MACE-MPA-0+D3(BJ) (machine-learned potential) predicts that wurtzite AlSb has a volume of 29 Å³ per atom. Experimentally, AlSb (F-43m) has a volume of 28.86 Å³/atom (diffraction).
AM05 gives tetragonal PbZnTe₂ in I4/mcm, No. 140 (at 2 GPa) a volume of 27 Å³ per atom.
PBE+D3(BJ) gives trigonal GeSSe in P3m1, No. 156 (-1.6% biaxial strain in the (0001) plane) a volume of 20 Å³ per atom.
MACE-MPA-0 (machine-learned potential) gives orthorhombic TiCoSi in Pnma, No. 62 a volume of 13 Å³ per atom.
r2SCAN gives orthorhombic MgHgSeTe in Pmm2, No. 25 a volume of 31 Å³ per atom.
PET-OMAD-S+D3(BJ) (machine-learned potential) predicts that trigonal Al₄Te₂SeS in P3m1, No. 156 has a volume of 25 Å³ per atom.
PBE predicts that rhombohedral Pb₂SnHfO₆ in R3m, No. 160 has a volume of 14 Å³ per atom.
PET-OMat-S (machine-learned potential) gives monoclinic ScAl₂GaN₄ in Cm, No. 8 (at 7.5 GPa) a volume of 11 Å³ per atom.
rigid-ion Morse (force field) gives ScAlO3 in R32 (R3 order with 29% unlike pairs) a volume of 10 Å³ per atom. Experimentally, ScAlO3 (Pnma) has a volume of 9.30 Å³/atom (diffraction).
MACE-MPA-0 (machine-learned potential) predicts that orthorhombic OsPAs in Pmn2₁, No. 31 (at 4 GPa) has a volume of 16 Å³ per atom.
PBEsol gives Y2ScGaN4 in R3m a volume of 12 Å³ per atom.
r2SCAN predicts that tetragonal BaTi₂HfO₆ in P4/mmm, No. 123 (at 4 GPa) has a volume of 12 Å³ per atom.